DFT results

ZrHf₂C₂N (#156) was studied in DFT-PBEsol, where its volume equals 12.1 Å³ per atom.
Within DFT-PBE, BaCaIrO₄ (#107) (at the lattice parameters of BaSrIrO₄) is found to have a density of states within about 0.2 eV of the Fermi level of 0.495 states/eV per atom, a spin polarisation near the Fermi level of -21.17 % and a largest spin moment on one atom of 0.353 μB.
Ba2YTaO6 (Fm-3m) was studied in DFT-PBEsol, where its lattice constant a equals 8.414 Å, its density equals 7.141 g/cm³ and its mean distance to the nearest neighbour equals 2.211 Å. Experimentally, Ba2YTaO6 (Fm-3m) has a = 8.423 Å (powder, X-ray diffraction).
Within DFT-PBE, orthorhombic tridymite (SiO2) (C2221) (+1.5% uniaxial strain along [100]) is found to have an energy relative to the unstrained cell of 0.384 meV/atom and a uniaxial stress, positive in tension of 0.821 GPa.
Within DFT-r2SCAN, Sc₂MgO₄ (#160) (remark: doubtful: it includes the strain energy of another functional's geometry) is found to have an energy of formation of -3.52 eV per atom.
Within DFT-PBEsol, Re₂O₄Cl₅ (#1) (+1.5% (001) biaxial strain, out-of-plane dimension fixed) (remark: doubtful) is found to have a hole mass (harmonic mean over directions) of 5.855 m_e.
Within LAK, half-Heusler LuPtBi (#216) is found to have an energy of formation of -0.99 eV per atom.
WAl (#65) was studied in DFT-PBEsol, where its volume equals 15.1 Å³ per atom.
Zn2SeS (P3m1) (+2% uniaxial strain along [11-20]) was studied in r2SCAN+D3(BJ)-ATM, where its energy relative to the unstrained cell equals 2.215 meV/atom and its uniaxial stress, positive in tension equals 1.687 GPa.
VReTe4 (P-6m2) (at 0.5 GPa) was studied in DFT-r2SCAN, where its net moment equals 0.32 μB per atom.
CaMg₂As₂ (#164) was studied in HSE06@PBE, where its calculated band gap equals 2.00 eV.
Mn₆Ni₆C (#227) was studied in DFT-PBE, where its energy of formation equals 0.05 eV per atom.
Janus SnSSe (#156) (+1.6% biaxial strain parallel to (0001)) was studied in PBE+D3(BJ), where its strain normal to the (0001) plane equals -1.727 %.
Within DFT-PBE, IrSnO₄ (#65) is found to have a net moment of 0.09 μB per atom.
InGa₂N₂As (#156) was studied in DFT-PBEsol, where its density of states within about 0.2 eV of the Fermi level equals 0.119 states/eV per atom.
Within DFT-r2SCAN, BaYMn₂O₅ (#123) (uniaxially strained by +2.4% along [001]) (remark: not the ground state) is found to have a density of states within about 0.2 eV of the Fermi level of 0.146 states/eV per atom, a spin polarisation near the Fermi level of 43.40 % and a largest spin moment on one atom of 3.957 μB. In experiments on unstrained BaYMn2O5 (P4/nmm), the ordered moment is 3.91 μB (for Mn, powder neutron diffraction).
ordered MgS₀.₅Se₀.₅ (#156) (uniaxially strained by +2% along [0001]) was studied in DFT (LDA), where its calculated band gap equals 2.50 eV.
WGeSi (#8) was studied in WC, where its density of states within about 0.2 eV of the Fermi level equals 0.147 states/eV per atom.
LiBiHf2O6 (R3) was studied in DFT-PBEsol, where its volume equals 12.8 Å³ per atom.
Within GFN1-xTB (tight binding), GeSi₂C₃ (#186) (-1.6% biaxial strain parallel to (112̄0)) is found to have a volume of 11.3 Å³ per atom.
Within rev-vdW-DF2, NbReS₂Te₂ (#31) (+2.4% (001) biaxial strain, out-of-plane dimension fixed) is found to have a calculated band gap of 0.00 eV.
Within DFT-PBEsol, 2H-silver is found to have a density of states within about 0.2 eV of the Fermi level of 0.290 states/eV per atom and a mean Fermi velocity of 12.89 10⁵ m/s.
Within rigid-ion Morse (force field), MgZnO2 (P3m1) (+1.2% uniaxial strain along [0001]) is found to have a volume of 11.9 Å³ per atom.
In₅AlN₆ (#146) was studied in MACE-MPA-0 (machine-learned potential), where its volume equals 15.1 Å³ per atom.